crystal	space group	method	mean atomic volume [Å3/atom]	measured
Ta₂VRh₅	#55	r2SCAN	14.6	-
Rb2YUTe4	P2/m	r2SCAN+rVV10	38.0	-
C₃₅H₃₃NO₄S	#1	r2SCAN+rVV10	9.4	-
TaNiIr₂	#123	r2SCAN	14.1	-
TaNb5Ru2	I4/mmm	r2SCAN	16.7	-
Zr₂WGe₂	#127	r2SCAN	17.8	-
BaIn₂As₂	#194	r2SCAN+rVV10	29.8	-
HfRhAu₂	#129	r2SCAN	17.1	-
Nb₃AsS₃	#176	r2SCAN	20.3	-
TiNb₂Se₂S₄	#160	r2SCAN+rVV10	20.6	-
Ba₈RhPt₂	#12	r2SCAN+rVV10	46.5	-
CaRhSi4	C2/m	r2SCAN	17.8	-
Sc3Mg2Pt3	P63/mcm	r2SCAN	18.9	-
LaNiCN	P4/nmm	r2SCAN	12.5	-
CaPtSi₂	#63	r2SCAN	18.6	-
Zr₃Pd₄Bi₄	#121	r2SCAN	24.3	-
Tb₂FeGa₈	#123	r2SCAN	18.0	-
Au₃GaSn	#11	r2SCAN	20.3	-
Ag6GaSn	P4/mmm	r2SCAN	17.9	-
CrMn₃Ni₁₂	#123	r2SCAN	11.1	-
Ac₃Mn₂PuN₆	#12	r2SCAN	17.7	-
Na2CaZnAs2	Pmc21	r2SCAN	21.9	-
LuPd₃	#221	r2SCAN	16.6	volume 16.43 Å³/atom (diffraction)
CaTi(SO₄)₃	#161	r2SCAN	14.6	-